Simulation summary

Crystal; Symmetry; System; Functional; Computed minimum vertical band gap [eV]; lab value
ZnO; P42/mnm; -; PBE0@PBE; 3.412; ZnO (P63mc): band gap = 3.2 eV (bulk)
sylvite (potassium chloride); -; (110)-oriented surface, 11.3 Å thick layer; PBE+D3(BJ)-ATM; 4.345; bulk KCl (Fm-3m): band gap = 8.7 eV